Computed values

| Crystal | Symmetry | System | Method | Remark | Result | experiment |
|---|---|---|---|---|---|---|
| orthorhombic Pt<sub>3</sub>PdS<sub>4</sub> | Pmmm, No. 47 | - | HSEsol | - | calculated E<sub>g</sub> 1.37 eV | - |
| tetragonal V<sub>11</sub>MgH<sub>8</sub> | P4/mmm, No. 123 | - | GGA-PBE | - | volume per atom 9.3 Å³/atom | - |
| monoclinic Lu<sub>3</sub>O<sub>4</sub>F | Cc, No. 9 | - | r²SCAN | - | heat of formation -3.86 eV per atom | - |
| cubic potassium calcium bromide | Pm-3m, No. 221 | - | r²SCAN | - | heat of formation -2.14 eV per atom | - |
| Gd2Co6Ni11 | R-3m | - | GGA-PBE | - | heat of formation -0.15 eV per atom | - |
| KCuF4 | P4/mbm | - | r²SCAN+rVV10 | - | calculated E<sub>g</sub> 1.34 eV | - |
| rhombohedral CrKTe<sub>2</sub> | R-3m, No. 166 | - | r²SCAN | - | maximum atomic magnetic moment μ<sub>max</sub> 3.26 μB; μ_0M_s 0.29 T; lowest energy among non-FM spin configurations, referenced to FM 0.0 meV per magnetic atom | - |
| cubic double perovskite cesium silver indium bromide | - | - | G0W0 with the Wannier-Mott model (from r²SCAN) | with the Wannier-Mott model standing in for that equation | calculated optical bandgap at the G0W0/BSE level 1.66 eV | optical gap 2.36 eV (powder, diffuse reflectance) |
| cubic zinc telluride | - | - | an optimally tuned hybrid (PBE-based, with a spin-orbit correction) | - | calculated difference between the minimum direct gap and the fundamental gap with the optimally tuned hybrid functional 0.00 eV | - |
| monoclinic Ga(OH)<sub>3</sub>·H<sub>2</sub>O | Pc, No. 7 | without spin polarization | r²SCAN+rVV10 | - | volumetric mass density 3.47 g/cc; E<sub>coh</sub> 3.93 eV per atom | - |
| MnZrV2O8 | I-4m2 | element: Mn | PBEsol+U+V (U and V by linear response) | - | band gap calculated with PBEsol+U+V 3.31 eV | - |
| TaRhSn | F-43m | - | Slack's formula on r²SCAN's elastic constants | - | κ<sub>lat</sub> at 300 K from Slack's equation 16.6 W/(m K) | - |
| trigonal hafnium disulfide | P-3m1, No. 164 | - | HSE | - | calculated E<sub>g</sub> 2.07 eV | band gap 2.0 eV (1T layered) |
| tetragonal FeNiKF<sub>6</sub> | P4<sub>2</sub>/mmc, No. 131 | - | GGA-PBE | - | heat of formation -2.19 eV per atom | - |
| orthorhombic Co<sub>2</sub>Fr<sub>5</sub>O<sub>7</sub> | Fmmm, No. 69 | - | r²SCAN+U | - | maximum atomic magnetic moment μ<sub>max</sub> 2.84 μB; μ_0M_s 0.00 T; lowest energy among non-FM spin configurations, referenced to FM -292.5 meV per magnetic atom | - |
| LuTaCo6B4 | P6/mmm | no spin | r²SCAN | - | heat of formation -0.36 eV per atom | - |
| monoclinic strontium tetraborate | Cm, No. 8 | - | r²SCAN | - | volume per atom 8.9 Å³/atom | SrB4O7 (Pmn21): volume 8.37 Å³/atom (diffraction) |
| hexagonal IrSeI | P6<sub>3</sub>mc, No. 186 | - | r²SCAN+rVV10 | - | volumetric mass density 8.92 g/cc; E<sub>coh</sub> 4.10 eV per atom | - |
| monoclinic CuLi<sub>2</sub>F<sub>4</sub> | P2/c, No. 13 | - | r²SCAN | - | heat of formation -2.57 eV per atom | - |
| hexagonal zinc molybdate | P6<sub>3</sub>mc, No. 186 | - | r²SCAN | - | magnetization M 0.00 μB per atom | - |
| orthorhombic Li<sub>2</sub>SiSe<sub>3</sub> | Cmc2<sub>1</sub>, No. 36 | - | GGA-PBE | - | volumetric mass density 3.28 g/cc; E<sub>hull</sub> (compound itself excluded from the hull) -16 meV/atom; E<sub>coh</sub> 3.49 eV per atom | - |
| orthorhombic TcMnO<sub>4</sub> | Cmmm, No. 65 | - | r²SCAN | - | magnetization M 0.00 μB per atom | - |
| orthorhombic WTaB<sub>2</sub> | Amm2, No. 38 | - | GGA-PBE | - | magnetization M 0.00 μB per atom | - |
| trigonal ReCrTaB<sub>6</sub> | P3m1, No. 156 | without spin polarization | r²SCAN | - | volume per atom 8.9 Å³/atom | - |
| La2PtSi2 | Cmcm | - | r²SCAN | - | magnetization M 0.00 μB per atom | - |
| NaGaTi2O6 | Amm2 | no spin | r²SCAN | - | calculated E<sub>g</sub> 3.14 eV | - |
| Li2FeCrS4 | P2/m | - | r²SCAN | - | heat of formation -1.07 eV per atom | - |
| MnCr2O6 | P-1 | - | r²SCAN+U | - | maximum atomic magnetic moment μ<sub>max</sub> 2.68 μB; μ_0M_s 0.92 T; lowest energy among non-FM spin configurations, referenced to FM 19 meV per magnetic atom | - |
| Rb2PoF6 | Fm-3m | - | PBE0 | - | calculated E<sub>g</sub> 7.04 eV | - |
| trigonal beryllium hydroxide | P3<sub>1</sub>, No. 144 | - | r²SCAN | - | heat of formation -1.79 eV per atom | Be(OH)2 (P212121): formation enthalpy -902.5 kJ/mol (298 K) |
| hexagonal BiSc<sub>2</sub> | P6<sub>3</sub>/mmc, No. 194 | without spin polarization | r²SCAN | - | heat of formation -0.45 eV per atom | - |
| orthorhombic ordered Sr<sub>0.2</sub>Ca<sub>0.8</sub>O | Immm, No. 71 | - | HSE | - | calculated E<sub>g</sub> 5.14 eV | - |